Calculated properties

tetragonal TiVZn6 (space group P4/mmm), +0.5% uniaxial strain along [110]
functional: PW91
mean density of states in a window of roughly ±0.2 eV centred on EF: 0.665 states/eV per atom

Nb2W2Mo (space group Cm), -3% biaxial strain in the (001) plane
functional: PBEsol
mean density of states in a window of roughly ±0.2 eV centred on EF: 0.491 states/eV per atom
total energy per atom referenced to zero strain: 31.66 meV per atom
mean biaxial stress (tension positive): -10.62 GPa

C15 MgZn2 (space group Fd-3m)
functional: PBEsol
mean density of states in a window of roughly ±0.2 eV centred on EF: 0.235 states/eV per atom
m.p.: 832.4 K
measured: MgZn2 (P63/mmc): melting point = 575 °C (congruent)

tetragonal LaNi2As2 (space group I4/mmm)
functional: rev-vdW-DF2
mean density of states in a window of roughly ±0.2 eV centred on EF: 0.457 states/eV per atom

A15 Mo3Ir, +1.2% biaxial strain in the (001) plane
functional: PBEsol
mean density of states in a window of roughly ±0.2 eV centred on EF: 1.199 states/eV per atom
total energy per atom referenced to zero strain: 8.027 meV per atom
mean biaxial stress (tension positive): 6.875 GPa

L12 Pt3Fe (space group Pm-3m)
functional: r²SCAN
remark: not the ground state
mean density of states in a window of roughly ±0.2 eV centred on EF: 0.703 states/eV per atom
average Fermi velocity: 4.299 10⁵ m/s
spin polarization ratio near the Fermi energy: -22.58 %
largest local magnetic moment (spin contribution): 3.478 μ_B
measured: ordered moment = 3.3 μB (for Fe, neutron diffraction)

delta-WN
functional: r2SCAN+rVV10
mean density of states in a window of roughly ±0.2 eV centred on EF: 0.479 states/eV per atom
average Fermi velocity: 7.463 10⁵ m/s

hexagonal Zr3Mn3Sn2 (space group P-6m2), on the lattice of Ti3Mn3Sn2
functional: AM05
mean density of states in a window of roughly ±0.2 eV centred on EF: 1.080 states/eV per atom
spin polarization ratio near the Fermi energy: -0.54 %
largest local magnetic moment (spin contribution): 2.077 μ_B